Within PBEsol, Mn3Co3SO5 (P31m) (remark: not the ground state) is found to have a V/N of 10.4 A^3/atom.
Within r²SCAN, SiSn (F-43m) is found to have a V/N of 27.2 A^3/atom.
titanium (P6/mmm) was studied in MACE-MPA-0 (machine-learned potential), where its V/N equals 17.0 A^3/atom. When Ti (P63/mmc) is measured, the volume is 17.66 Å³/atom (diffraction).
Within PBEsol, Ag2PbSiS4 (Aem2) is found to have a V/N of 22.6 A^3/atom.
Y6Fe3Cu (P-3) was studied in MACE-MPA-0 (machine-learned potential), where its V/N equals 23.1 A^3/atom.
Within PET-OMat-S (machine-learned potential), ScAlN2 (P-4m2) is found to have a V/N of 12.6 A^3/atom.
bcc elemental sodium was studied in PET-OMAD-S (machine-learned potential), where its V/N equals 36.2 A^3/atom. Measurements on Na (Im-3m) find a volume of 37.71 Å³/atom (5 K, diffraction).
Within PBE, Cd12Se9TeS2 (Cm) is found to have a V/N of 29.7 A^3/atom.
Within SevenNet-l3i5+D3(BJ) (machine-learned potential), In6Te2Se3S (Cm) is found to have a V/N of 26.9 A^3/atom.
Within PBEsol, B20 manganese silicide (P213) is found to have a V/N of 11.2 A^3/atom. In experiments on it, the volume is 11.84 Å³/atom (diffraction).
NbW2MoSi8 (Cmmm) was studied in PBEsol, where its V/N equals 13.6 A^3/atom.
Within PET-MAD-S 1.6 (machine-learned potential), PdAu2Cu3Sn6 (R3) is found to have a V/N of 20.4 A^3/atom.
Cd4SnSiO8 (P2/m) was studied in PBE+D3, where its V/N equals 12.1 A^3/atom.
Within MACE-MPA-0 (machine-learned potential), AuCuSn2 (Pnnm) is found to have a V/N of 21.7 A^3/atom.
InGaPAs (R3m) was studied in PET-MAD-S 1.6 (machine-learned potential), where its V/N equals 24.3 A^3/atom.
Within PET-OMat-S (machine-learned potential), Si4SnGe3 (P-43m) is found to have a V/N of 23.4 A^3/atom.
VSnSe4 (P2/m) was studied in PBE+D3(BJ), where its V/N equals 22.3 A^3/atom.
Ru2GeSi (Pmn21) was studied in PBEsol, where its V/N equals 13.9 A^3/atom.
Within PBEsol, InGaAl2O6 (R3) is found to have a V/N of 9.7 A^3/atom.
Ti2NbMoSi8 (C222) was studied in PBE, where its V/N equals 14.1 A^3/atom.
Within MACE-MPA-0 (machine-learned potential), Co2TiSnO6 (R3) is found to have a V/N of 11.3 A^3/atom.
CuAu-ordered InGaSb2 (P-4m2) was studied in PET-MAD-S 1.6 (machine-learned potential), where its V/N equals 31.9 A^3/atom.
hcp Mg (P63/mmc) was studied in PET-OMAD-S (machine-learned potential), where its V/N equals 22.4 A^3/atom. In the lab, it shows a volume of 23.79 Å³/atom (diffraction).
rock salt lead monotelluride (Fm-3m) was studied in PBE, where its V/N equals 35.3 A^3/atom. In the lab, it shows a volume of 33.60 Å³/atom (diffraction).
Within PBEsol, Ba2BiTaO6 (C2/m) is found to have a V/N of 15.5 A^3/atom.
Within PBE, tetragonal lead(II) titanate (P4mm) is found to have a V/N of 14.1 A^3/atom. In the lab, it shows a volume of 12.62 Å³/atom (298 K, diffraction).
Within MACE-MPA-0 (machine-learned potential), WCrO6 (Amm2) is found to have a V/N of 13.8 A^3/atom.
Within PBE, tetragonal WSi2 (I4/mmm) is found to have a V/N of 13.7 A^3/atom. As measured, it has a volume of 13.48 Å³/atom (diffraction).
SiC3 (Imm2) was studied in PBEsol, where its V/N equals 8.1 A^3/atom.
Ga4As3P (P-43m) was studied in PBE, where its V/N equals 23.0 A^3/atom.
NaZnH3 (Pm-3m) was studied in PBE, where its V/N equals 10.0 A^3/atom.
scheelite-type silver pertechnetate (I41/a) was studied in PW91, where its V/N equals 14.0 A^3/atom. When it is measured, the volume is 13.84 Å³/atom (100 K, diffraction).